First-principles data

## trigonal CuCrS2 in P-3m1
PBEsol results
remark: doubtful: the gap is so narrow that the bands may be crossed or inverted
computed bandgap energy: 0.08 eV
measured: CuCrS2 (R3m): band gap = 0.83 eV (nanostructure, UV-vis-NIR absorption)

## cubic Ba2SnPbO6 in Fm-3m
PBE results
formation energy per atom: -1.91 eV per atom

## orthorhombic Co2PtAl in Pmmm, (100) in-plane biaxial strain of +1.6%, no out-of-plane cell relaxation
PBEsol results
density of states within about 0.2 eV of the Fermi energy: 1.227 states/eV per atom
⟨vF⟩: 2.239 10⁵ m/s
spin polarization ratio near the Fermi energy: -65.89 %
largest local magnetic moment (spin contribution): 1.195 μB
E_strain: 9.677 meV per atom
average in-plane stress (tensile positive): 7.609 GPa

## tetragonal ordered GeS0.5Se0.5 in P4/mmm
LDA results
formation energy per atom: -0.27 eV per atom